monoclinic AgCuAl₃ [Cm, no. 8], ε_[100] = +1.6%, uniaxial by r²SCAN → density of electronic states g(E) within roughly 0.2 eV on either side of the Fermi level 0.307 states/eV per atom, energy relative to the unstrained structure 1.265 meV per atom, axial stress under uniaxial loading (tensile positive) 1.211 GPa
tetragonal SrAl₂TiO₆ [I4̄2m, no. 121] by SevenNet-0 (machine-learned potential) → ΔE_f -2.85 eV/atom
cubic PdAg₂Sn [Fm3̄m, no. 225] by PBE → calculated electronic band gap 0.00 eV
cubic PbSnO₃ [Pm3̄m, no. 221], at the lattice parameters of PbTiO₃ by HSE06 → calculated minimum direct band gap 4.092 eV [observed: unstrained PbSnO3 (Fd-3m): band gap 2.8 eV (powder, UV-vis diffuse reflectance)]
tetragonal Ni₂NF [P4̄m2, no. 115] by LDA → average volume per atom 9.6 A^3/atom
geikielite (MgTiO₃) by LAK (remark: doubtful) → electron band mass 4.00 m_e
rhombohedral NiSnAs₂ [R3m, no. 160] by PBE → density of electronic states g(E) within roughly 0.2 eV on either side of the Fermi level 0.629 states/eV per atom, average Fermi velocity 5.135 10⁵ m/s
rhombohedral InBPSb [R3m, no. 160], 3 GPa by PBEsol → dilatation ΔV/V -3.549 %